Computed values

Calculations on AlB$_{3}$N$_{4}$ (Pm) (uniaxial strain ε = -1% along [100]) with rev-vdW-DF2 yield a lattice constant a of 4.427 Å, a lattice constant b of 2.634 Å, a lattice constant c of 5.217 Å, a density of 3.172 g/cm³, a mean distance to the nearest neighbour of 1.542 Å and a shortest distance from Al to its first shell of neighbours of 1.820 Å.
With DFT-r2SCAN, we obtain for NaCl-type barium monoxide (at 1 GPa) a lattice constant a of 5.559 Å, a density of 5.927 g/cm³, a mean distance to the nearest neighbour of 2.780 Å, a shortest distance from Ba to its first shell of neighbours of 2.780 Å, a longest distance from Ba to its first shell of neighbours of 2.780 Å and a change in volume of -1.289 %. Experimentally, BaO (Fm-3m) at ambient pressure has a = 5.52 Å (powder, X-ray diffraction). Experimentally, BaO (rock salt, Fm-3m) at ambient pressure has a density of 5.992 g/cm³ (298 K, X-ray density).
Calculations on HfPt3Si4 (Pm) (+0.8% uniaxial strain along [100]) with DFT-r2SCAN yield a lattice constant a of 5.709 Å, a lattice constant b of 3.626 Å, a lattice constant c of 6.213 Å, a density of 11.31 g/cm³, a mean distance to the nearest neighbour of 2.469 Å and a shortest distance from Si to its first shell of neighbours of 2.416 Å.
Calculations on KYAg$_{10}$ (P6/mmm) (uniaxial strain ε = -1.6% along [1$\bar{1}$00]) with DFT-PBEsol yield a lattice constant a of 5.473 Å, a lattice constant c of 9.193 Å, a density of 8.303 g/cm³, a mean distance to the nearest neighbour of 2.819 Å, a shortest distance from K to its first shell of neighbours of 3.146 Å and a longest distance from K to its first shell of neighbours of 3.626 Å.
Calculations on TiInN2 (C2/m) (-0.5% uniaxial strain along [010]) with DFT-PBE yield a lattice constant a of 10.43 Å, a lattice constant b of 3.120 Å, a lattice constant c of 5.727 Å, a density of 6.881 g/cm³, a mean distance to the nearest neighbour of 2.154 Å and a shortest distance from In to its first shell of neighbours of 2.213 Å.
With DFT-PBE, we obtain for LaFe$_{2}$P$_{2}$ (I4/mmm) ((001) biaxial strain, ε = +0.8%) a lattice constant a of 3.848 Å, a lattice constant c of 10.79 Å, a density of 6.496 g/cm³, a mean distance to the nearest neighbour of 2.400 Å, a shortest distance from La to its first shell of neighbours of 3.162 Å and a longest distance from La to its first shell of neighbours of 3.314 Å. Experiment gives unstrained LaFe2P2 (I4/mmm) a = 3.838, c = 11.006 Å (295 K).
With DFT-PBE, we obtain for GeSi2N4 (Pm) (at 10 GPa) a lattice constant a of 7.677 Å, a lattice constant b of 2.948 Å, a lattice constant c of 7.707 Å, a density of 4.052 g/cm³, a mean distance to the nearest neighbour of 1.741 Å and a shortest distance from Si to its first shell of neighbours of 1.707 Å.
With rev-vdW-DF2, we obtain for tantalum(IV) sulfide (R$\bar{3}$m) a lattice constant a of 3.349 Å, a lattice constant c of 18.17 Å, a density of 6.918 g/cm³ and a mean distance to the nearest neighbour of 2.474 Å. Measurements on TaS2 (phase not stated) find a density of 6.86 g/cm³.
With DFT-PBEsol, we obtain for Ag$_{3}$Cu$_{2}$NiSn$_{2}$ (Amm2) a lattice constant a of 4.445 Å, a lattice constant b of 5.656 Å, a lattice constant c of 10.10 Å, a density of 9.765 g/cm³ and a mean distance to the nearest neighbour of 2.697 Å.
Calculations on ZrTiSi2 (Pmmm) with DFT-PBE yield a lattice constant a of 3.788 Å, a lattice constant b of 3.873 Å, a lattice constant c of 4.469 Å, a density of 4.946 g/cm³, a mean distance to the nearest neighbour of 2.709 Å and a shortest distance from Si to its first shell of neighbours of 2.709 Å.
Calculations on BST50 (Cm) with DFT-PBEsol yield a lattice constant a of 5.592 Å, a lattice constant b of 5.583 Å, a lattice constant c of 7.893 Å, a density of 5.615 g/cm³, a mean distance to the nearest neighbour of 2.058 Å and a β of the conventional cell of 90.13 °.
Calculations on Sr$_{2}$HfZrO$_{6}$ (Fm$\bar{3}$m) (at 5 GPa) with DFT-PBEsol yield a lattice constant a of 8.163 Å, a density of 6.606 g/cm³, a mean distance to the nearest neighbour of 2.209 Å, a shortest distance from Sr to its first shell of neighbours of 2.886 Å, a longest distance from Sr to its first shell of neighbours of 2.886 Å and a change in volume of -2.740 %.
With DFT-r2SCAN, we obtain for ZrTiPd2Si4 (Pm) (+2% biaxial strain in the (100) plane) a lattice constant a of 4.875 Å, a lattice constant b of 3.608 Å, a lattice constant c of 7.291 Å, a density of 6.017 g/cm³, a mean distance to the nearest neighbour of 2.455 Å and a shortest distance from Ti to its first shell of neighbours of 2.567 Å.
Calculations on magnesium germanium nitride (R3m) (at 5 GPa) with DFT-PBEsol yield a lattice constant a of 3.168 Å, a lattice constant c of 16.07 Å, a density of 4.456 g/cm³, a mean distance to the nearest neighbour of 1.869 Å and a change in volume of -3.232 %. Measurements on MgGeN2 (Pna21) at ambient pressure find a density of 4.41 g/cm³ (X-ray density, X-ray powder diffraction).
With DFT-PBE, we obtain for a two-dimensional (2D) nanosheet of GeBiSbTe₄ a lattice constant a of 4.323 Å, a lattice constant b of 7.504 Å, a mean distance to the nearest neighbour of 3.005 Å, a height between the outermost atoms of 11.00 Å, a shortest distance from Te to its first shell of neighbours of 2.970 Å and a longest distance from Te to its first shell of neighbours of 3.260 Å.
With DFT (LDA), we obtain for B27 titanium monosilicide (uniaxial strain ε = -1% along [010]) a lattice constant a of 6.439 Å, a lattice constant b of 3.558 Å, a lattice constant c of 4.935 Å, a density of 4.463 g/cm³, a mean distance to the nearest neighbour of 2.445 Å and a shortest distance from Si to its first shell of neighbours of 2.368 Å. In the lab, TiSi (Pnma) shows a = 6.55, b = 3.64, c = 4.99 Å (published cell of synthetic TiSi, on the paper's own axes). In the lab, unstrained TiSi (Pnma) shows a density of 4.21 g/cm³ (X-ray).
Calculations on Ru5Pt3Ag2 (Cmmm) (+1.5% uniaxial strain along [100]) with DFT-PBE yield a lattice constant a of 3.934 Å, a lattice constant b of 19.36 Å, a lattice constant c of 3.972 Å, a density of 14.35 g/cm³, a mean distance to the nearest neighbour of 2.718 Å and a shortest distance from Pt to its first shell of neighbours of 2.711 Å.
With DFT-PBEsol, we obtain for ZnSiN2 (P3m1) (+0.75% biaxial strain in the (0001) plane) a lattice constant a of 3.067 Å, a lattice constant c of 5.193 Å, a density of 4.770 g/cm³, a mean distance to the nearest neighbour of 1.786 Å, a shortest distance from Zn to its first shell of neighbours of 1.943 Å and a longest distance from Zn to its first shell of neighbours of 2.086 Å.
Calculations on barium iron tantalate (P4/mmm) with DFT-PBE yield a lattice constant a of 4.035 Å, a lattice constant c of 8.536 Å, a density of 7.258 g/cm³ and a mean distance to the nearest neighbour of 2.164 Å.
Calculations on ordered Ga$_{0.5}$Al$_{1.5}$O$_{3}$ (R3) (uniaxial strain ε = -1% along [11$\bar{2}$0]) with DFT-PBEsol yield a lattice constant a of 4.832 Å, a lattice constant c of 13.15 Å, a density of 4.653 g/cm³, a mean distance to the nearest neighbour of 1.866 Å, a shortest distance from Ga to its first shell of neighbours of 1.901 Å and a longest distance from Ga to its first shell of neighbours of 2.106 Å.
With DFT-PBEsol, we obtain for RuFe$_{2}$Pt (P4/mmm) a lattice constant a of 3.828 Å, a lattice constant c of 3.505 Å, a density of 13.19 g/cm³ and a mean distance to the nearest neighbour of 2.595 Å.
Calculations on arsenic(III) iodide (R$\bar{3}$) (at 1.5 GPa) with r²SCAN+D3(BJ) yield a lattice constant a of 6.985 Å, a lattice constant c of 19.59 Å, a density of 5.485 g/cm³, a mean distance to the nearest neighbour of 2.772 Å and a shortest distance from As to its first shell of neighbours of 2.772 Å. Measurements on AsI3 (R-3) at ambient pressure find a = 7.215, c = 21.468 Å. Measurements on AsI3 (hexagonal, R-3) at ambient pressure find a density of 4.73 g/cm³ (298 K).
With DFT-r2SCAN, we obtain for Ag$_{2}$CdHgAs$_{2}$S$_{6}$ (P1) a lattice constant a of 6.594 Å, a lattice constant b of 6.595 Å, a lattice constant c of 7.802 Å, a density of 5.325 g/cm³ and a mean distance to the nearest neighbour of 2.349 Å.
Calculations on NiSi (Pmmn) with DFT-PBE yield a lattice constant a of 3.039 Å, a lattice constant b of 3.259 Å, a lattice constant c of 4.726 Å, a density of 6.156 g/cm³ and a mean distance to the nearest neighbour of 2.358 Å. When NiSi (Pmmn) is measured, a = 3.021 Å (synchrotron powder XRD, on the paper's own axes). When NiSi (B31 (MnP type), Pnma) is measured, the density is 5.86 g/cm³.